ZrSiO4 in I41/amd
functional: evGW0
computed energy band gap: 7.65 eV
experiment: band gap 7.1 eV (estimate from synchrotron-excited luminescence spectra)

CuPS3 in P42/mnm
functional: r2SCAN+rVV10
cell volume per atom: 20.4 Å^3/atom

β-Sr2GeN2, (010) surface plane
functional: r2SCAN+rVV10
surface energy γ: 0.78 J m-2

Ga2IrO6 in Pnnm
functional: PBEsol+DMFT at 600 K
proportion of states on the magnetic ions at the poorer edge of the DMFT band gap, defined as 0 if the gap is absent or set by a broad band: 0.00 %

W4MoO12 in I4/mmm, (301) surface plane
functional: r²SCAN
electron work function: 4.54 eV

NdCrTeO6 in P-31c
functional: r2SCAN+U
cell volume per atom: 13.1 Å^3/atom

Li2HgSnTe4 in I-42m
functional: r²SCAN
modulus of rigidity: 11 GPa
Young's modulus of elasticity: 29 GPa

Rb2GeTeO6 in R3
functional: r²SCAN
ΔH_f: -1.60 eV/atom

double perovskite Sr2LuRuO6
functional: HSE06
computed energy band gap: 2.34 eV

ZrTa2Se6 in C2/m
functional: r2SCAN+rVV10
net magnetic moment μ: 0.00 μB per atom

Bi3InSe6 in R3m
functional: rev-vdW-DF2
cell volume per atom: 28.1 Å^3/atom

Cu2InAlSe2S2 in P1
functional: r²SCAN
density: 4.78 g/cm³
energy relative to the most stable decomposition products: 42 meV atom⁻¹
atomization energy per atom: 3.82 eV/atom

beta-MgSO4
functional: r²SCAN
static dielectric constant: 8.0
experiment: MgSO4 (phase not stated): static permittivity 8.2 (298 K)

Sr3Pd4As4 in Pmmm
functional: r2SCAN+rVV10
cell volume per atom: 21.4 Å^3/atom

Pt3Si in Pnma, (110) surface plane
functional: r²SCAN
surface energy γ: 1.62 J m-2

ScAs3Te6 in P21/m
functional: r2SCAN+rVV10
bulk modulus B_0: 32 GPa